Task: estimate the r²SCAN result for Li5N (space group No. 136).
Answer: average volume per atom 16.2 Å^3/atom

Task: estimate the HSE06 result for Cs23Ti12O35 (space group No. 1).
Answer: calculated smallest direct band-gap energy E_g,dir 3.39 eV, crystal density 4.17 g/cm3 and formation energy with respect to competing phases 24 meV atom⁻¹

Task: estimate the HSE06 result for MgBe3TiB3P3O18 (space group No. 188).
Answer: calculated smallest direct band-gap energy E_g,dir 4.48 eV, crystal density 2.81 g/cm3 and formation energy with respect to competing phases 49 meV atom⁻¹

Q: What does r²SCAN give for Ta3Mo3ReOs (space group No. 206) (along: 1 0 0)?
A: The [100] ideal tensile strength is 41.4 GPa and the critical tensile strain ε_c at peak stress is 32 %.

Q: What does r²SCAN give for TaCo6Ni (space group No. 123)?
A: The site magnetic moment (max.) is 2.09 Bohr magnetons, the spontaneous magnetization is 1.09 T, the modulus of the electron spin polarization P(E_F) is 83 % and the ferromagnetic stabilization energy relative to the lowest competing magnetic order is 13 meV per magnetic atom.

Q: What does r²SCAN give for ScNi4Si3 (space group No. 123)?
A: The magnetic moment is 0.00 Bohr magnetons per atom.

Q: What does r2SCAN+U give for CrRh3O6 (space group No. 166)?
A: The E_f is -1.12 eV atom⁻¹.

Task: estimate the r²SCAN result for ZrTi2Cu (space group No. 63) (remark: the magnetic order is undecided).
Answer: site magnetic moment (max.) 0.30 Bohr magnetons, spontaneous magnetization 0.00 T, modulus of the electron spin polarization P(E_F) 0.00 % and ferromagnetic stabilization energy relative to the lowest competing magnetic order -1 meV per magnetic atom

Q: What does r2SCAN+rVV10 give for PdCu2Bi (space group No. 225)?
A: The E_f is 0.08 eV atom⁻¹.

Q: What does r²SCAN give for Al2AsP (space group No. 122)?
A: The crystal density is 3.06 g/cm3, the formation energy with respect to competing phases is 3 meV atom⁻¹ and the energy of cohesion is 4.04 eV atom⁻¹.

Q: What does r2SCAN+U give for Cu3VO5 (space group No. 2)?
A: The E_f is -1.34 eV atom⁻¹.

Task: estimate the r2SCAN+rVV10 result for Ti2MoAs5 (space group Cm).
Answer: magnetic moment 0.00 Bohr magnetons per atom

Task: estimate the r²SCAN result for Fe6C (space group P-31m).
Answer: site magnetic moment (max.) 2.55 Bohr magnetons, spontaneous magnetization 2.32 T, modulus of the electron spin polarization P(E_F) 53 % and ferromagnetic stabilization energy relative to the lowest competing magnetic order 50 meV per magnetic atom

Q: What does r²SCAN give for La2Cr2B3 (space group No. 166)?
A: The crystal density is 5.82 g/cm3, the formation energy with respect to competing phases is 108 meV atom⁻¹, the energy of cohesion is 5.02 eV atom⁻¹ and the D(E_F) is 0.26 per eV per atom.

Q: What does the RPA on a reaction (on r2SCAN's orbitals, with some energies from r2SCAN) give for Cs2SiH6 (space group No. 225) (reaction: emptying_H2) (remark: with the correction of another form of a product)?
A: The average E_des for full H2 desorption at the RPA level is 0.72 eV per molecule.

Task: estimate the optB86b-vdW result for CoHf2Se6 (space group P-3m1).
Answer: crystal density 7.28 g/cm3 and D(E_F) 0.39 per eV per atom

Task: estimate the r2SCAN+rVV10 result for CsCuPoTe3 (space group P212121).
Answer: magnetic moment 0.00 Bohr magnetons per atom

Q: What does r²SCAN give for the (001) Mn2Ti7Nb2N9 surface (space group No. 139)?
A: The specific surface energy is 1.29 J/m2.

Q: What does r²SCAN give for VGe2 (space group P6222)?
A: The B_0 is 145 GPa.

Q: What does r²SCAN give for calcium borohydride (space group No. 118)?
A: The average volume per atom is 11.3 Å^3/atom.

Q: What does r2SCAN+rVV10 give for Bi3GaSe6 (space group No. 12)?
A: The E_f is -0.47 eV atom⁻¹.

Q: What does r2SCAN+rVV10 give for YbYI5 (space group P-3)?
A: The crystal density is 5.20 g/cm3, the formation energy with respect to competing phases is 1 meV atom⁻¹ and the energy of cohesion is 3.65 eV atom⁻¹.

Q: What does r²SCAN give for Al2WO6 (space group No. 136)?
A: The E_f is -2.87 eV atom⁻¹.

Task: estimate the r2SCAN+U+rVV10 result for MnCrF7 (space group No. 20).
Answer: crystal density 4.03 g/cm3 and formation energy with respect to competing phases 13 meV atom⁻¹

Q: What does r²SCAN give for Ru3Rh (space group I4/mmm)?
A: The elastic shear modulus is 205 GPa and the Young modulus is 508 GPa.

Task: estimate the r2SCAN+U result for Zn3VO5 (space group No. 2).
Answer: average volume per atom 10.5 Å^3/atom

Q: What does r²SCAN give for Cs4NaPbNS3 (space group No. 63)?
A: The average volume per atom is 34.3 Å^3/atom.

Task: estimate the HSE06 result for Cs2Mn3S4 (space group Ibam).
Answer: magnetic moment 0.00 Bohr magnetons per atom

Q: What does r2SCAN+U give for K7Co7O16 (space group No. 81)?
A: The calculated smallest direct band-gap energy E_g,dir is 1.65 eV.

Q: What does PBEsol give for Mo4Fe4GeSi3 (space group No. 31)?
A: The crystal density is 8.43 g/cm3, the formation energy with respect to competing phases is 36 meV atom⁻¹ and the D(E_F) is 0.63 per eV per atom.

Task: estimate the r2SCAN+rVV10 result for AcSbS3 (space group No. 33).
Answer: average volume per atom 26.5 Å^3/atom

Task: estimate the HSE06 result for aluminum nitride (space group No. 194).
Answer: calculated smallest direct band-gap energy E_g,dir 6.69 eV
As measured, AlN (F-43m) has a smallest direct gap of 5.93 eV (film, spectroscopic ellipsometry).